SnTe, two-dimensional (2D) nanosheet by PBEsol (remark: without LO-TO splitting) -> highest phonon wavenumber at q = 0 (without LO–TO splitting) 160 1/cm
InS, two-dimensional (2D) nanosheet by LDA (remark: without LO-TO splitting) -> highest phonon wavenumber at q = 0 (without LO–TO splitting) 300 1/cm
monoclinic InSe (C2/m), +1.2% biaxial strain in the (001) plane by PBE+D3(BJ) (remark: without LO-TO splitting) -> highest phonon wavenumber at q = 0 (without LO–TO splitting) 206 1/cm; vs lab value: unstrained InSe (gamma (layered), R3m): highest zone-centre phonon 227 cm⁻¹ (Raman)
zinc-blende InP by PBE (remark: without LO-TO splitting) -> highest phonon wavenumber at q = 0 (without LO–TO splitting) 284 1/cm; vs lab value: highest zone-centre phonon 306.9 cm⁻¹ (zinc blende (B3), confocal micro-Raman)